DFT results

- As2S2Se (R3m), -1% biaxial strain in the (0001) plane: HSE06+D3 theoretical energy band gap 1.29 eV [experiment: unstrained As2S2Se (amorphous): optical gap 1.79 eV (298 K, photon energy where absorption coefficient is about 8 cm-1, optical transmission)]
- ZrCoGe2 (P4/nmm, no. 129): HSE06 theoretical energy band gap 0.00 eV
- ordered In0.5Al0.5P (P3m1, no. 156): GW (G0W0 from HSE06) theoretical energy band gap 2.46 eV [experiment: In0.5Al0.5P (alloy, F-43m): smallest direct gap 2.69 eV (film, 5 K)]
- spinel Ni3Se4: optB86b-vdW theoretical energy band gap 0.00 eV [experiment: Ni3Se4 (C2/m): band gap 0 eV (metallic, no gap)]
- AuAgO2 (R-3m, no. 166), on the lattice of ScAgO2: HSE06 theoretical energy band gap 0.00 eV
- Ca2Ta2O7 (Fd-3m), -0.8% uniaxial strain along [111]: HSE06 theoretical energy band gap 3.76 eV
- Sn3S2Te4 (P3m1), on the lattice of Zr3S2Te4: rev-vdW-DF2 theoretical energy band gap 0.00 eV
- BaCr2O5 (Pmmn, no. 59), +4.5% uniaxial strain along [001]: r2SCAN+rVV10 theoretical energy band gap 0.96 eV
- ScBN2 (Pmma): rev-vdW-DF2 theoretical energy band gap 0.31 eV
- BiZnPTe (R-3m, no. 166), +0.5% biaxial strain in the (0001) plane: HSE06+D3 theoretical energy band gap 0.97 eV
- C2H5N11O2 (P-1, no. 2), at 1.5 GPa: rVV10 theoretical energy band gap 1.67 eV
- CAl4Cl6O (R3m): DD-PBE0 theoretical energy band gap 4.23 eV
- Cu2MnSiS3Se (Cm, no. 8), at 7.5 GPa: PBEsol+DMFT theoretical energy band gap 2.38 eV
- AuHO (P-1): HSE06+D3(BJ) theoretical energy band gap 0.00 eV
- MgIn2S4 (P6_3mc, no. 186), +1% uniaxial strain along [1-100]: LDA theoretical energy band gap 0.49 eV
- CaYB2S6 (R-3, no. 148), at 1 GPa: TM theoretical energy band gap 0.00 eV
- ordered Hf0.5Ti0.5MoO5 (P-1, no. 2), +2.4% uniaxial strain along [001]: RS-DDH theoretical energy band gap 4.27 eV
- W2VCo2Si4 (P3m1, no. 156): HSE06 theoretical energy band gap 0.00 eV
- AgBC4N4 (P-43m, no. 215): DD-RSH-CAM theoretical energy band gap 8.64 eV
- Ti4N5 (C2/m, no. 12), on the lattice of Zr4N5: HSE06 theoretical energy band gap 0.00 eV
- K5CoSeO2 (P4/mmm, no. 123): GW (G0W0 from HSE06) theoretical energy band gap 1.79 eV
- CdZn4S2Se3 (R3m), -1.2% biaxial strain in the (0001) plane: PBEsol theoretical energy band gap 1.18 eV
- Hf3S4SeTe (P3m1), +1.6% biaxial strain in the (0001) plane, other dimensions held: LDA theoretical energy band gap 0.00 eV
- ordered Ta0.5Nb0.5Zn2Tl (P4/mmm, no. 123), +0.5% biaxial strain in the (110) plane: r2SCAN theoretical energy band gap 0.00 eV
- rorisite (CaFCl) (P4/nmm, no. 129), +1.2% biaxial strain in the (001) plane: LDA theoretical energy band gap 5.43 eV
- Sn3S3Se2Te (P3m1, no. 156), -1.6% biaxial strain in the (0001) plane: r2SCAN+rVV10 theoretical energy band gap 0.00 eV
- C4I2F6Te (C2/c, no. 15): optB88-vdW theoretical energy band gap 2.19 eV
- C5H5BrClN (Pca2_1, no. 29): HISS theoretical energy band gap 4.64 eV
- Ag2CdSiSe4 (Pmn21): evGW0@PBEsol theoretical energy band gap 1.24 eV
- ordered K0.5Rb2.5AgBr2 (C2/m, no. 12), -2.25% uniaxial strain along [100], other dimensions held: HSE06 theoretical energy band gap 2.30 eV
- WS2 (P-6m2, no. 187), +1.5% biaxial strain in the (0001) plane: HSE06+D3 theoretical energy band gap 1.51 eV [experiment: WS2 (P-6m2): band gap 2.38 eV (film, 1 layer, 300 K, scanning tunnelling spectroscopy)]
- Hf3AuN (Pm-3m, no. 221): PBEsol theoretical energy band gap 0.00 eV